Computed values

At the HISS level, a (100) slab of Ag4Zn3 intermetallic (I4/mmm, #139) (6.1 Å slab) (remark: doubtful: it includes the strain energy of another functional's geometry) shows an E_surf of 0.97 J/m^2.
According to DFT-PBEsol, BaSr5Pd4Cd4 intermetallic (C2, #5) (remark: doubtful: it relaxed to a cell whose proportions differ from the given one's by over 8%) has a calculated band gap of 0.00 eV.
According to DFT-HSE06, the (10-10) surface of AlGeO3 (P-31m) (8.4 Å film) has an E_surf of 1.35 J/m^2.
According to DFT-r2SCAN, a (100) slab of TiCoNiZn intermetallic (I-4m2, #119) (3.8 Å slab) has an E_surf of 2.24 J/m^2.
At the TPSS level, Sn substituting for B in wurtzite BP (P63mc) (2.78% Sn) shows a calculated largest gap near EF of 0.940 eV and a calculated highest occupied to lowest unoccupied eigenvalue gap of 0.000 eV. In experiments on undoped BP (F-43m), the band gap is 2.0 eV (300 K).
According to DFT-PBEsol, a (111) slab of Rh3Ni intermetallic (Pm-3m, #221) (8.6 Å slab) (remark: doubtful) has a net magnetic moment μ of 0.56 μ_B/atom.
According to DFT-PBEsol, In4Al2P3Sb3 (R3, #146) has a volume of 27.8 A^3/atom.
At the DFT (LDA) level, indium sulfide (In3S4) (P-1, #2) shows a mean density of states in a window of roughly ±0.4 eV centred on EF of 0.204 states/eV per atom.
At the r2SCAN+D3(BJ) level, AgPS4 (P-1, #2) shows a cell parameter a of 5.810 Å, a unit-cell parameter b of 6.904 Å and a cell length c of 7.743 Å.
According to DFT-r2SCAN, an Au_Zn center in zinc nitride (ZnN6) (C2, #5) (dopant: Au, 25%) has a total spin magnetic moment of the cell of 1 μ_B and a maximum spin magnetic moment on a single atom of 0.370 μ_B.
At the DFT-r2SCAN level, a (100) slab of iron silicide (Fe7Si) (I4/mmm, #139) (5.9 Å slab) shows a work function Φ of 4.85 eV.
At the PET-OMAD-S (machine-learned potential) level, a Pd_Sc^{0} center in Mg2Sc2Pd intermetallic (I4/mmm, #139) (vs. pure elements, 25 atoms/cell) shows a defect formation enthalpy ΔHf of -0.53 eV.
At the PBEsol+DMFT level, a W_Mo center in MoMn2Ga intermetallic (P4/mmm, #123) (dopant: W, 12.5%) shows a largest long-lived d-shell local moment in the paramagnetic state of 0.727 μ_B and a highest instantaneous on-site magnetic moment of the d electrons of 2.106 μ_B.
At the DFT-r2SCAN level, a (110) slab of nickel copper telluride (NiCuTe) (F-43m, #216) (10.2 Å slab) shows a mean density of states in a window of roughly ±0.2 eV centred on EF of 0.478 states/eV per atom.
At the MS0 level, a Bi_Ti center (site 3 of 3) in Ti3SiO8 (Pm, #6) (1/6 substitution) shows a calculated largest gap near EF of 1.369 eV and a calculated highest occupied to lowest unoccupied eigenvalue gap of 0.428 eV.
At the DFT-r2SCAN level, an In_Sn center in SrLa2Sn2 intermetallic (P4/mbm, #127) (1/12 substitution) shows a mean density of states in a window of roughly ±0.4 eV centred on EF of 0.700 states/eV per atom.
According to r2SCAN+rVV10, a V_Mo^{0} center (site 2 of 3) in a sheet of niobium molybdenum sulfide (NbMo3S8) (supercell of 36 atoms) has a mean density of states in a window of roughly ±0.4 eV centred on EF of 0.420 states/eV per atom.
According to r2SCAN+rVV10, a (100) slab of TiFe2Al5 intermetallic (I4/mmm, #139) (9.8 Å slab) (remark: doubtful: it includes the strain energy of another functional's geometry) has an E_surf of 2.00 J/m^2.
At the DFT-r2SCAN level, a S_Se^{0} center (site 1 of 2) in Cd4SSe2Te (R3m, #160) (supercell of 32 atoms) shows a mean outward relaxation of the nearest neighbours around the defect of -0.078 Å and a largest host-atom relaxation distance of 0.089 Å.
At the DFT-HSE06 level, a neutral Au-on-Br antisite (site 2 of 2) in Rb4AuBr3 (Cmmm) (32-atom cell) shows a calculated largest gap near EF of 3.797 eV and a calculated highest occupied to lowest unoccupied eigenvalue gap of 3.797 eV.
According to DFT-r2SCAN, a V_Sc^{0} center in ScPd2Ag intermetallic (P4/mmm, #123) (vs. pure elements, 32 atoms/cell) has a defect formation enthalpy ΔHf of 2.45 eV.
According to DFT-r2SCAN, Ru2Al3 intermetallic (Fmmm, #69) has a mean density of states in a window of roughly ±0.4 eV centred on EF of 0.301 states/eV per atom.
At the HSEsol level, a (110) slab of Ba2Sr6Ca intermetallic (C2/m, #12) (10.8 Å slab) shows a work function Φ of 2.37 eV.
At the MACE-MPA-0 (machine-learned potential) level, TiIn2 intermetallic (Cmmm, #65) shows a volume of 20.4 A^3/atom.
At the rev-vdW-DF2 level, CaMg2Ir (Cmcm) shows a mean density of states in a window of roughly ±0.2 eV centred on EF of 0.430 states/eV per atom.
At the DFT-r2SCAN level, a Ca_Ir center in D019 MoIr3 (1/18 substitution) shows a mean density of states in a window of roughly ±0.4 eV centred on EF of 0.663 states/eV per atom.
At the HSE12s level, a (100) slab of Zn4O3S (I-42m, #121) (7.2 Å slab) shows an ionisation energy of 5.11 eV.
At the r2SCAN+D3(BJ) level, a Cd_Zn^{0} center (site 1 of 5) in cadmium zinc selenide (Cd3Zn5Se8) (Pmm2, #25) (vs. pure elements, 32 atoms/cell) (remark: doubtful: it includes the strain energy of another functional's geometry) shows a defect formation enthalpy ΔHf of 0.16 eV.
At the HSE12s level, a V_Ti^{0} center (next to 4 Cu and 8 Ti) in Ti3Cu intermetallic (P4/mmm, #123) (supercell of 32 atoms) (remark: doubtful: the average over energy may be far from the value at the Fermi level itself, and can even change the other way) shows a mean density of states in a window of roughly ±0.4 eV centred on EF of 0.714 states/eV per atom.
At the DFT-PBEsol level, a (100) slab of cesium nickel chloride (Cs2NiCl5) (I4mm, #107) (18.0 Å slab) shows an E_surf of 0.12 J/m^2.
At the DFT-PBEsol level, a (100) slab of copper tin gallium oxide (CuSn2GaO4) (C2/m, #12) (16.9 Å slab) shows a CBM depth below vacuum of 3.45 eV.
According to DFT-r2SCAN, the (110) surface of Sc3HfCu2 (P4mm) (6.7 Å film) (remark: doubtful) has an E_surf of 1.38 J/m^2.